Simulation summary

Q: What does r2SCAN+rVV10 give for monoclinic Cs₂TlSb₃O₆ (C2)?
A: The density is 5.75 g/cm³, the energy above competing phases is 14 meV/atom and the cohesive energy is 3.96 eV/atom.

Task: estimate the r²SCAN result for orthorhombic Nb₄Mo₂ZnSn (Pmmm).
Answer: formation energy -0.06 eV/atom

Task: estimate the r2SCAN, from the optical spectrum result for tetragonal Sc₂PdPt (P4/mmm).
Answer: plasma energy of the free electrons 6.67 eV

Task: estimate the PBEsol, at 300 K with vibrations result for tetragonal ThPtSi (I4₁md).
Answer: volume at 300 K with vibrations by PBEsol 20.97 Å³ per atom

Q: What does r2SCAN+rVV10 give for rhombohedral TlInSe₂ (R3m)?
A: The calculated band gap is 0.53 eV.
In experiments on TlInSe2 (I4/mcm), the band gap is 1.22 eV (single crystal, 300 K, indirect).

Task: estimate the r²SCAN result for hexagonal Na₃Nb₃O₆(BO₃)₂ (P6̄2m).
Answer: calculated Kane energy of the transition across the least direct gap 0.22 eV

Task: estimate the r²SCAN result for rhombohedral NiHg₃In (R3̄m).
Answer: volume 22.3 Å³/atom

Task: estimate the r²SCAN result for NaZn4As3 (R-3m).
Answer: net magnetic moment 0.00 μB/atom

Q: What does r²SCAN give for cubic Mn₂AgHg (Fm3̄m)?
A: The spin polarisation of the current, negative for the minority spin is 0.0 %, the lowest plasma frequency of any direction is 5.70 eV, the highest plasma frequency of any direction is 5.70 eV, the resistivity times mean free path is 10.3 10⁻¹⁶ Ω m², the resistivity times mean free path, along the best axis is 10.3 10⁻¹⁶ Ω m² and the resistivity times mean free path, along the worst axis is 10.3 10⁻¹⁶ Ω m².

Task: estimate the HSE06+D3 result for SnSb2Se5 (C2/m).
Answer: calculated band gap 1.03 eV

Q: What does r2SCAN+rVV10 give for rhombohedral ScHfI₆ (R3̄)?
A: The volume is 40.5 Å³/atom.

Task: estimate the r²SCAN result for monoclinic WMoO₆ (Pc).
Answer: formation energy -2.19 eV/atom

Task: estimate the r²SCAN result for monoclinic Sr₃Ga₂As₄ (C2/c).
Answer: volume 27.1 Å³/atom

Q: What does r2SCAN+rVV10 give for orthorhombic BiSBr (Pnma)?
A: The formation energy is -0.61 eV/atom.
In the lab, it shows a formation enthalpy of -168 kJ/mol (give or take 0.02, at 298 K, from decomposition pressures).

Q: What does rev-vdW-DF2 give for tetragonal Li₃CuGeS₄ (P4̄2m)?
A: The density is 2.98 g/cm³ and the energy above competing phases is 120 meV/atom.

Q: What does G0W0@r2SCAN (with r2SCAN's spin-orbit coupling added) give for orthorhombic NaSr₂SbO (Pmma)?
A: The calculated least direct gap by G0W0 with spin-orbit coupling is 2.11 eV and the calculated excess of the least direct gap over the band gap by G0W0 with spin-orbit coupling is 0.00 eV.